Calculated properties

Task: estimate the PBEsol result for ZnCu2O4 (No. 88) (-1% biaxial strain in the (110) plane).
Answer: volume 10.1 Å³/atom

Q: What does vdW-DF2 give for Nb5HfN6 (No. 187)?
A: The density of states within about 0.4 eV of the Fermi level is 0.272 states/eV per atom.

Task: estimate the r2SCAN result for CoCr2O4 (F-43m) (-2.25% biaxial strain in the (111) plane).
Answer: volume 10.1 Å³/atom
In the lab, unstrained CoCr2O4 (Fd-3m) shows a volume of 10.34 Å³/atom (diffraction).

Q: What does SevenNet-0 (machine-learned potential) give for h-WO3 (No. 191) (-1% biaxial strain in the (10-10) plane)?
A: The volume is 15.4 Å³/atom.
Measurements on unstrained WO3 (P6/mmm) find a volume of 14.99 Å³/atom (diffraction).